Simulation summary

We ran GFN1-xTB (tight binding) on hexagonal BP [P-6m2] (-2% isotropic strain within the (0001) plane) and found that its cell volume per atom is 15 Å³/atom. Experimentally, unstrained BP (F-43m) has a volume of 11.68 Å³/atom (diffraction). When hexagonal WMoSe<sub>2</sub>Te<sub>2</sub> [P-6m2] (+1.5% isotropic strain within the (0001) plane) is calculated with PBE+D3(BJ), the cell volume per atom is 22 Å³/atom. We ran PBE on fcc Ti and found that its cell volume per atom is 17 Å³/atom. Measurements on Ti (P63/mmc) find a volume of 17.64 Å³/atom (diffraction). We ran PBE+D3(BJ) on rhombohedral MgCuPBr [R3m] and found that its cell volume per atom is 20 Å³/atom. When Cr3Si-type Nb<sub>3</sub>Pt (+1% isotropic strain within the (001) plane) is calculated with PBEsol, the cell volume per atom is 17 Å³/atom. In the lab, unstrained Nb3Pt (Pm-3n) shows a volume of 17.16 Å³/atom (diffraction). We ran LDA on Mg3ZnO4 [Pm-3m] (+1% biaxial strain in the (001) plane) and found that its cell volume per atom is 9 Å³/atom. When monoclinic Li<sub>2</sub>CO<sub>3</sub> (+1.6% isotropic strain within the (001) plane) is calculated with PBEsol, the cell volume per atom is 10 Å³/atom. In experiments on unstrained Li2CO3 (C2/c), the volume is 9.74 Å³/atom (diffraction). When tetragonal Ni<sub>6</sub>GaAl [P4/mmm] (-3% isotropic strain within the (001) plane) is calculated with PET-OMat-S (machine-learned potential), the cell volume per atom is 11 Å³/atom.